Computed values

1. tetragonal AlB2N3 (I-4m2), +1% biaxial strain in the (001) plane, other dimensions held: hybrid DFT (HSE06) calculated minimum direct band gap 4.950 eV
2. rhombohedral In2Ga2PAs3 (R3m), at 4 GPa: hybrid DFT (HSE06) calculated minimum direct band gap 0.852 eV
3. monoclinic Ba3SrC8 (C2), +5.4% shear strain between [100] and [010]: DFT-PBEsol calculated minimum direct band gap 2.155 eV
4. orthorhombic HfPb2GeO8 (Pmmm): DFT (r2SCAN) calculated minimum direct band gap 0.436 eV
5. monoclinic HgMoO4 (C2/c): HISS calculated minimum direct band gap 4.742 eV
6. orthorhombic MgCdZn2O4 (Cmmm), +1.5% shear strain between [010] and [001]: DD-RSH-CAM (remark: doubtful: differences from other cells or methods may come from unequal k-meshes, smearings or other settings) calculated minimum direct band gap 3.573 eV
7. tetragonal BaZrO3 (I4/mcm), -1.5% biaxial strain in the (001) plane: DFT-PBEsol calculated minimum direct band gap 3.386 eV [measured: unstrained BaZrO3 (cubic perovskite, Pm-3m): smallest direct gap = 5.3 eV (Γ-Γ)]
8. ScAlN2 (P4/mmm), +1.6% biaxial strain in the (001) plane, other dimensions held: DD-r²SCANH calculated minimum direct band gap 1.908 eV
9. cubic Ca2Ta2O7 (Fd-3m), at 5 GPa: hybrid DFT (HSE06) calculated minimum direct band gap 3.805 eV
10. tetragonal Hf2TiSiO8 (I-4m2), at 9 GPa: hybrid DFT (HSE06) calculated minimum direct band gap 5.675 eV
11. BiSBr (P21/m): GW (G0W0@PBE) calculated minimum direct band gap 2.696 eV [measured: BiSBr (Pnma): smallest direct gap = 1.97 eV (nanostructure, diffuse reflectance)]
12. rhombohedral InGaAl2N4 (R3m): optB88-vdW calculated minimum direct band gap 1.223 eV
13. trigonal KLaPbF6 (P3): DFT-PBEsol calculated minimum direct band gap 5.070 eV
14. chalcopyrite MgSiP2 (I-42d), -1% uniaxial strain along [110]: DD-r²SCANH calculated minimum direct band gap 2.280 eV [measured: unstrained MgSiP2 (chalcopyrite, I-42d): band gap = 2.03 eV (298 K, pseudodirect, E perpendicular to c, photoconductivity)]
15. CaAg2S4 (I41/a): revPBE0 calculated minimum direct band gap 0.956 eV
16. Li3AgCl4 (R3m), +1% biaxial strain in the (0001) plane: hybrid DFT (HSE06) calculated minimum direct band gap 4.216 eV
17. chalcopyrite CdGeP2, -0.5% biaxial strain in the (001) plane: hybrid DFT (HSE06) calculated minimum direct band gap 1.715 eV, energy difference ΔE with respect to the unstrained lattice 0.365 meV per atom, average in-plane normal stress (+ tensile, − compressive) -0.523 GPa [measured: unstrained CdGeP2 (I-42d): band gap = 1.8 eV]
18. zinc-blende CdS (F-43m), -0.75% uniaxial strain along [111]: GW (G0W0@HSE06) calculated minimum direct band gap 2.478 eV [measured: unstrained CdS (zincblende, F-43m): band gap = 2.4 eV (300 K, direct)]
19. rhombohedral Mg3Nb2O8 (R-3m): TASK calculated minimum direct band gap 5.523 eV
20. B5N2P2As (I-4m2): B3PW91 calculated minimum direct band gap 1.594 eV
21. RaCaSe2 (R-3m): rSCAN calculated minimum direct band gap 2.800 eV
22. rhombohedral Rb2InBiI6 (R3): optB88-vdW calculated minimum direct band gap 1.127 eV
23. CaCu2SiS4 (I-42m), -0.8% uniaxial strain along [100]: DFT (r2SCAN) calculated minimum direct band gap 2.293 eV
24. AlP (P42/mnm): DSH calculated minimum direct band gap 2.836 eV [measured: AlP (zincblende, F-43m): smallest direct gap = 3.58 eV (300 K)]
25. rhombohedral In3GaSe4 (R3m), +3% biaxial strain in the (0001) plane: HSE06+D3(BJ) calculated minimum direct band gap 0.489 eV, energy difference ΔE with respect to the unstrained lattice 13.52 meV per atom, average in-plane normal stress (+ tensile, − compressive) 2.565 GPa
26. monoclinic CaSnAs2O8 (C2/m): hybrid DFT (HSE06) calculated minimum direct band gap 4.454 eV
27. tetragonal MgZn4Se2Te3 (I-4m2), on the lattice of MgCd4Se2Te3: DFT (r2SCAN) calculated minimum direct band gap 1.119 eV
28. tetragonal Ba3SiO5 (I4/mcm): DD-RSH-CAM+SOC calculated minimum direct band gap 6.574 eV
29. Sr3BiBr3 (Pm-3m): SG4 calculated minimum direct band gap 1.417 eV
30. tetragonal Cs2ZrBr5I (I4mm): DD-RSH-CAM calculated minimum direct band gap 4.721 eV
31. monoclinic As2TlO4F (C2/m): hybrid DFT (HSE06) calculated minimum direct band gap 2.375 eV
32. orthorhombic Rb3AgI4 (Cmmm): hybrid DFT (HSE06) calculated minimum direct band gap 3.780 eV